Computed values

With DFT-PBEsol, we obtain for Pd3Ni2 in No. 15 a volume of 13.1 Å³ per atom. Calculations on BaTaO3 in Pm-3m with hybrid DFT (HSE06) yield a volume of 13.6 Å³ per atom. In the lab, Fe3Ge (P63/mmc) shows a volume of 12.21 Å³/atom (diffraction). With PET-OMat-S (machine-learned potential), we obtain for L12 Fe3Ge a volume of 12.0 Å³ per atom. With MACE-MPA-0+D3(BJ) (machine-learned potential), we obtain for La3CuO6 in P2/m a volume of 14.9 Å³ per atom. With r2SCAN+rVV10, we obtain for TaW4Mo in No. 11 a volume of 16.0 Å³ per atom. Calculations on Sc4P3S in No. 65 with PET-MAD-S 1.6 (machine-learned potential) yield a volume of 18.5 Å³ per atom. In experiments on ZnIn2S4 (P63mc), the volume is 22.63 Å³/atom (diffraction). With DFT (LDA), we obtain for ZnIn2S4 in P63mc a volume of 21.9 Å³ per atom. Calculations on Rb3HCl2 in No. 164 with DFT-PBEsol yield a volume of 32.3 Å³ per atom. With DFT (r2SCAN), we obtain for NiAu2Sn4 in C2/m a volume of 22.0 Å³ per atom. With DFT-PBEsol, we obtain for K2Pb2Ge2O7 in P-3 a volume of 17.6 Å³ per atom. Calculations on Zr8ZnCd3O2 in No. 1 with SevenNet-0 (machine-learned potential) (remark: doubtful: it relaxed to a cell whose proportions differ from the given one's by over 8%) yield a volume of 19.7 Å³ per atom. Calculations on Y3NiGa3Si2 in No. 189 with r2SCAN+rVV10 yield a volume of 18.5 Å³ per atom. With DFT-PBEsol, we obtain for CaNi2In2 in C2/m a volume of 19.6 Å³ per atom. Calculations on Ta2CoNi5Al4 in No. 139 with hybrid DFT (HSE06) yield a volume of 12.4 Å³ per atom. With DFT-PBEsol, we obtain for Sr3LaIn4 in No. 123 a volume of 31.4 Å³ per atom. Calculations on Ta2Mn in No. 139 with r2SCAN+rVV10 yield a volume of 15.4 Å³ per atom.